formula  symmetry  case  theory  result  experiment
MgIn4Al2SiP8  P2, No. 3  -  r2SCAN+rVV10  volume 22.9 Å³ per atom  -
Ba3SiO5  I4/mcm  -  HSE06  computed band gap 5.04 eV  -
KLa3GeTe3  I4132, No. 214  -  r2SCAN+rVV10  formation energy -1.59 eV per atom  -
AgAu2In3O6  C2/m, No. 12  -  r2SCAN+rVV10  formation energy -1.23 eV per atom  -
ordered Ge0.2Si0.8  I41/a, No. 88  -  r2SCAN  volume 20.6 Å³ per atom  -
V4InB4  Pmmn, No. 59  -  r2SCAN  volume 10.7 Å³ per atom  -
CaAg2GeSe4  I-42m, No. 121  -  HSE06  computed band gap 1.72 eV  -
CaO  Cmcm  -  r2SCAN, without spin-orbit coupling, over all directions  electron effective mass 0.57 electron masses  CaO (phase not stated): electron mass 0.5 m_e (700 K, Hall mobility)
ruthenium monosilicide  Pnma, No. 62  -  HSE06  computed band gap 0.00 eV  RuSi (P213): band gap 0.26 eV (electrical transport)
Li2MnHfO4  P4122, No. 91  -  r2SCAN+U  shear modulus 60 GPa; Young's modulus 153 GPa  -
Hf2TaO2N (001) surface  Amm2, No. 38  -  r2SCAN  surface energy 2.04 J/m²  -
Co4B6O13  I-43m  ion: Cu, by: interstitial, directions: 1  a search for hops corrected in HSE06 (with a learned potential, which alone relaxed some or all structures)  migration barrier for interstitial Cu along the easiest path, by HSE06 1.90 eV  -
Ba3InS4Cl  I4/mcm, No. 140  -  r2SCAN+rVV10  volume 27.9 Å³ per atom  volume 27.93 Å³/atom (296 K, diffraction)
Sc3Ti3C5  Cm  -  PBEsol  bulk modulus 158 GPa  -
Sc12Co2OsSi2Sb  Immm, No. 71  -  r2SCAN  volume 20.3 Å³ per atom  -
NaMg2GaTe4  Pmn21, No. 31  -  r2SCAN+rVV10  bulk modulus 33 GPa  -
LiTi2Ta6Nb10C15S6  P-31m  -  r2SCAN  density 8.02 g/cm³; energy above competing phases 31 meV/atom; cohesive energy 7.25 eV/atom; states at Fermi level 0.11 per eV per atom  -
KBa6GdZr2Ti6O24  Cm, No. 8  -  r2SCAN  formation energy -3.41 eV per atom  -
RbMg6(BF4)F12  P-1, No. 2  -  r2SCAN  computed band gap 7.38 eV  -
Hf6Ge11 (21-1) surface  P1, No. 1  -  r2SCAN  surface energy 1.37 J/m²  -
TaNiP  Pnma, No. 62  -  r2SCAN  volume 12.7 Å³ per atom  -
Mg5Tl2In12Si5As4P20  I-42m, No. 121  -  r2SCAN  volume 24.4 Å³ per atom  -
Al5Si  Cmmm  -  r2SCAN  volume 15.5 Å³ per atom  -
arsenic dioxide  Pna21, No. 33  -  r2SCAN+rVV10  shear modulus 102 GPa; Young's modulus 248 GPa  -
Re2B  Fddd, No. 70  -  LDA  magnetic moment 0.00 μB per atom  -
K3AgMg4(PO4)4·4H2O  P1, No. 1  -  r2SCAN  bulk modulus 47 GPa  -
MgZnAlO2(BO3)  Pbam  (201) surface  r2SCAN  surface energy 1.15 J/m²  -
YNiGa2  Cmcm, No. 63  -  r2SCAN  shear modulus 55 GPa; Young's modulus 140 GPa  -
cobalt aluminide  P213, No. 198  -  r2SCAN  largest atomic moment 1.06 μB; magnetisation 0.00 T; size of the spin polarisation at Fermi level 0.00 %; lead of parallel spins over the best other order -12 meV per magnetic atom  -
Pb3O2(OH)2  P-421c  gap: HSE06, wavelength: 589, thickness: 500  HSE06 (with r2SCAN's spin-orbit coupling added)  computed band gap with spin-orbit coupling 3.48 eV; computed excess of the least direct gap over the band gap with spin-orbit coupling 0.18 eV  -
Mg2CrV6O12  Cc  -  HSE06  formation energy -2.70 eV per atom  -
Ba2ScMoO6  I4/mmm, No. 139  -  r2SCAN+U  density 6.16 g/cm³; energy above competing phases -5 meV/atom  -